[r²SCAN] B19 TiNi: electronic density of states near the Fermi level (within about 0.4 eV) = 0.914 states/eV per atom, isotropically averaged Drude plasma energy = 4.193 eV, (ρλ)_avg over directions = 10.42 10⁻¹⁶ Ω m²
[rev-vdW-DF2] tetragonal CuNb2Sb3 in #115, uniaxial strain ε = +1.5% along [001]: electronic density of states near the Fermi level (within about 0.2 eV) = 0.627 states/eV per atom, energy difference ΔE with respect to the unstrained lattice = 2.483 meV atom⁻¹, σ (uniaxial, tension positive) = 2.585 GPa
[GGA-PBEsol] monoclinic Cd3PI3 in #6 (remark: without LO-TO splitting): top zone-centre optical mode = 343 cm^-1
[r²SCAN] zinc-blende GaSb in F-43m, +3.6% shear strain between [001] and [110] (remark: without LO-TO splitting): top zone-centre optical mode = 227 cm^-1 [experiment: unstrained GaSb (zinc blende, F-43m): highest zone-centre phonon 225.6 cm⁻¹ (Raman scattering)]
[TM] antiperovskite Sc3InN: cell volume per atom = 18 Å³/atom [experiment: volume 17.60 Å³/atom (diffraction)]
[rev-vdW-DF2] rhombohedral Al2BiSe in #166: lowest zone-centre optic mode frequency (negative when imaginary) = 55.90 cm^-1
[PET-MAD-S 1.6 (machine-learned potential)] BaYSe2F in P4/mmm: polycrystalline shear modulus in the Voigt-Reuss-Hill approximation = 32.22 GPa, VRH-averaged elastic modulus E = 81.55 GPa, single-crystal elastic constant C11 = 122.3 GPa, single-crystal elastic constant C12 = 30.96 GPa, single-crystal elastic constant C13 = 15.62 GPa, single-crystal elastic constant C33 = 153.2 GPa
[r²SCAN] Hf2ZrTiO8 in Cmm2, +1.2% biaxial strain in the (001) plane (remark: without LO-TO splitting): top zone-centre optical mode = 779 cm^-1
[r²SCAN+D3(BJ)-ATM] In4GaN5 in Immm: harmonic average of the effective mass of holes over crystal directions = 0.574 m0
[MS2] rhombohedral CaHgSe2 in #166 (remark: doubtful: it includes the strain energy of another functional's geometry): ΔE_f = -1.0 eV per atom
[PET-OMat-S+D3(BJ) (machine-learned potential)] rhombohedral In2Ga3AsP4 in #160: ΔE_f = -0.3 eV per atom
[r²SCAN] cubic MnRuNiAl in #216, uniaxial strain ε = +0.75% along [001]: electronic density of states near the Fermi level (within about 0.2 eV) = 0.396 states/eV per atom, mean magnitude of the group velocity on the Fermi surface = 1.978 10⁵ m/s, spin polarization around the Fermi energy = 75.73 %, largest atomic spin magnetic moment = 3.490 μB, energy difference ΔE with respect to the unstrained lattice = 0.434 meV atom⁻¹, σ (uniaxial, tension positive) = 1.417 GPa
[r²SCAN] trigonal ZrTiC2 in #164, fixed ZrTiN2 cell: ab-plane electron-phonon resistivity at 300 K = 29.39 μΩ·cm, phonon resistivity ρ_ph parallel to c at T = 300 K = 20.35 μΩ·cm, electron-phonon interaction constant lambda = 0.246, electron mean free path λ (300 K) = 13.72 nm
[r²SCAN] orthorhombic HfAgPtPd in #47: ΔE_f = -0.6 eV per atom
[PET-OMat-S (machine-learned potential)] cubic TaRhPtCu in #216: cell volume per atom = 15 Å³/atom
[r²SCAN+rVV10] NbMo5 in Cmmm: cell volume per atom = 16 Å³/atom
[HSEsol] monoclinic Zn4S3Se in #8: calculated band gap = 2.9 eV
[PET-OMat-S (machine-learned potential)] hexagonal SrRh3Ga2 in #191: lowest zone-centre optic mode frequency (negative when imaginary) = 56.14 cm^-1
[DFT-LDA] orthorhombic Au2Ag3 in #71: cell volume per atom = 16 Å³/atom
[GGA-PBEsol] monoclinic LiCuGa2SeS3 in #8: average electron effective mass = 0.18 m0
[HSE06+BSE] SrCa2Cd3O6 in C2/m: refractive index at λ = 589 nm from the Bethe–Salpeter equation = 2.256
[PET-MAD-S 1.6 (machine-learned potential)] rhombohedral Y2Zr3Zn2 in #160: bulk modulus K = 68 GPa
[DFT-LDA] monoclinic Ga2Al2B2Sb3P3 in #5: harmonic average of the effective mass of holes over crystal directions = 0.211 m0
[HISS] orthorhombic Ca3VO4 in #65 (remark: not the ground state): calculated band gap = 3.5 eV